DFT results

ordered Ge0.2Si0.8C (space group I-4m2, #119), -2.4% [110] uniaxial strain by GGA-PBEsol → volume 10.5 Å³ per atom
hafnium carbide (Hf8C5) (space group R-3m, #166), keeping the Ti8C5 lattice by GGA-PBEsol (remark: doubtful: the average over energy may be far from the value at the Fermi level itself, and can even change the other way) → density of states within about 0.4 eV of the Fermi level 0.361 states/eV per atom
ordered HgSe0.5Te0.5 (space group P3m1, #156) by PBE+D3(BJ) → volume 32.7 Å³ per atom
yttrium aluminum oxide (YAlO3) (space group Imma, #74), at 2 gigapascals by GW (G₀W₀@PBEsol) → theoretical band gap 6.47 eV
Li-Pd-In compound Li2PdIn (space group F-43m, #216) by SCAN → volume 15.8 Å³ per atom
hcp Ag, (11-20) plane strained biaxially by +0.75% by EAM (force field) → energy relative to the unstrained cell 0.879 meV/atom, mean in-plane stress, positive in tension 1.099 GPa
K3LiMn2F8 (space group P-3m1) by r²SCAN → net magnetic moment 0.71 μB per atom
Ga1 Ge2 Sb1 Te5 (space group P3m1, #156), (0001) plane strained biaxially by +2.4% by rev-vdW-DF2 → lattice constant a 4.295 Å, lattice constant c 16.28 Å, density 6.222 g/cm³, mean distance to the nearest neighbour 2.953 Å, shortest distance from Ga to its first shell of neighbours 2.817 Å, longest distance from Ga to its first shell of neighbours 3.108 Å
LiGaGe (space group P63mc), +1% biaxial strain in the (0001) plane by GGA-PBEsol → theoretical band gap 0.00 eV
ordered CdSe0.5Te0.5 (space group R3m, #160), (0001) biaxial strain, ε∥ = +2%, ε⊥ = 0 by GGA-PBE → energy relative to the unstrained cell 7.076 meV/atom, mean in-plane stress, positive in tension 1.647 GPa
manganese mercury telluride (Mn2HgTe3) (space group Imm2, #44) by PET-OMat-S (machine-learned potential) (remark: not the ground state) → bulk modulus 35 GPa
titanium vanadium tungsten nitride (TiVW2N2) (space group C2221, #20), (001) plane strained biaxially by -3% by revTPSS → density of states within about 0.4 eV of the Fermi level 0.413 states/eV per atom
B1 In1 Sb2 (space group R3m, #160) by GGA-PBE → density of states within about 0.2 eV of the Fermi level 0.211 states/eV per atom, mean Fermi velocity 4.583 10⁵ m/s
GeO2 (space group Fm-3m) by WC → volume 9.4 Å³ per atom [measured: GeO2 (P42/mnm): volume 9.22 Å³/atom (diffraction)]
Mn1 N2 Si1 (space group Pna21, #33), spins antiparallel between neighbouring (001) planes by r²SCAN → net magnetic moment 0.00 μB per atom
ordered Ba0.5Sr0.5HfO3 (space group P4/mmm, #123), +1% [110] uniaxial strain by GGA-PBE (remark: doubtful: the cells may differ in a second way, such as a distortion that only some of them made, so their differences needn't come from the stated change) → lattice constant a 5.920 Å, lattice constant c 4.180 Å, density 7.685 g/cm³, mean distance to the nearest neighbour 2.238 Å, shortest distance from Sr to its first shell of neighbours 2.784 Å, longest distance from Sr to its first shell of neighbours 3.110 Å
InSc2N3 (space group P-3m1) by LDA → theoretical band gap 0.93 eV
magnesium mercury sulfide (MgHg5S6) (space group P3m1, #156) by BLYP+D3 → formation energy -0.60 eV per atom
Bi2FeAlO6 (space group R3), +3% uniaxial strain along [0001] by GGA-PBE (remark: doubtful) → mean electron effective mass 6.90 electron masses
Cu-Co compound Cu2Co3 (space group P-3m1, #164) by EAM (force field) → volume 12.9 Å³ per atom
Se5 Te1 (space group C2, #5) by GGA-PBEsol (remark: doubtful: it includes the strain energy of another functional's geometry) → formation energy 0.00 eV per atom
L12 AuCu3 (space group Pm-3m, #221) by GGA-PBE → bulk modulus 141 GPa [measured: bulk modulus 152 GPa]
I1 Mg1 Sc1 Se2 (space group I-4m2, #119) by GGA-PBEsol → elastic constant C13 40.75 GPa, elastic constant C33 90.19 GPa, elastic constant C44 10.66 GPa, Poisson's ratio (Hill average) 0.369, longitudinal speed of sound in a polycrystal 3.862 km/s, transverse speed of sound in a polycrystal 1.761 km/s
Br1 Mg2 P1 (space group P-6m2, #187), +4.5% shear deformation between [1-100] and [11-20] by GGA-PBE → mean electron effective mass 0.29 electron masses